According to rev-vdW-DF2, brucite-type H2NiO2 (ε_biax = +1.5% in the (0001) plane, all other strains zero) has a calculated band gap of 0.92 eV. When unstrained H2NiO2 (P-3m1) is measured, the band gap is 3.5 eV (powder, UV-Vis diffuse reflectance edge). According to HSE06@PBE, α-caesium lead triiodide (Pm-3m) has a calculated band gap of 1.96 eV. According to HSE06@PBE, Mo4SeTe7 (Pm) (-0.8% biaxial strain in the (001) plane) has a calculated band gap of 1.12 eV. At the optB88-vdW level, TlI (Cmcm) shows a calculated band gap of 2.11 eV. As measured, it has a band gap of 2.87 eV (single crystal, 2 K, polarised reflectance). According to RPBE, ordered SrZr0.5Ti0.5O3 (Fm-3m) has a calculated band gap of 2.40 eV. At the optB88-vdW level, Ti2PtSe2Te4 (P3m1) (-1.5% uniaxial strain along [11-20]) shows a calculated band gap of 0.00 eV. At the HSE06@PBE level, In3Al3PAs5 (Cm) (under uniaxial strain of -4.5% in the [001] direction, other dimensions fixed) shows a calculated band gap of 1.53 eV. According to revPBE, the iron phosphide Fe4P (Pm-3m) has a calculated band gap of 0.00 eV. At the rev-vdW-DF2 level, WMoO6 (Pm) shows a calculated band gap of 1.35 eV. According to PBEsol, SrCaTi2O6 (I4mm) has a calculated band gap of 2.03 eV. At the AM05 level, Co3Fe (Pm-3m) shows a calculated band gap of 0.00 eV. At the HSE03 level, Zr2Ta3N5 (R-3m) shows a calculated band gap of 0.00 eV.